With PBE, we obtain for V2Ti2WC5 (R3m, #160) a lattice parameter along the a axis of 3.021 Å, a c of 37.07 Å, a crystallographic density D_x of 7.510 g/cc, a mean nearest-neighbour distance of 2.127 Å, a shortest C–X distance (X in the first shell) of 2.075 Å and a distance from C to its farthest first-shell neighbor of 2.178 Å.
With PET-OMat-S (machine-learned potential), we obtain for MnW3 (R-3m, #166) a lowest ω_opt(Γ) (< 0 if imaginary) of 88.32 cm-1.
With MACE-MPA-0 (machine-learned potential), we obtain for CdTe (+1.6% uniaxial strain along [001]) (remark: without LO-TO splitting) a maximum zone-center phonon frequency (no LO-TO splitting) of 125 cm-1. In the lab, unstrained CdTe (F-43m) shows a highest zone-centre phonon of 141 cm⁻¹ (Raman scattering).
Calculations on HfPbO3 (P4mm, #99) with PBEsol yield an atomic volume of 14.0 Å3/atom. Experiment gives HfPbO3 (Pbam) a volume of 14.12 Å³/atom (diffraction).
Calculations on InCdScO4 (R3m, #160) (at 12 GPa) with PBE yield a lattice parameter along the a axis of 3.411 Å, a c of 27.50 Å, a crystallographic density D_x of 6.045 g/cc, a mean nearest-neighbour distance of 2.078 Å, a shortest Sc–X distance (X in the first shell) of 1.970 Å and a distance from Sc to its farthest first-shell neighbor of 2.096 Å.
Calculations on rock-salt LiCl (Fm-3m) (-1% biaxial strain in the (001) plane) with PBE yield an electron band mass of 0.46 m0.
With PBEsol, we obtain for ordered Ga0.5Al0.5N (Pm, #6) (+1.5% biaxial strain in the (100) plane) an atomic volume of 9.1 Å3/atom.
With PBEsol, we obtain for ordered Cd0.5Zn0.5Se (P3m1, #156) (remark: without LO-TO splitting) a maximum zone-center phonon frequency (no LO-TO splitting) of 211 cm-1.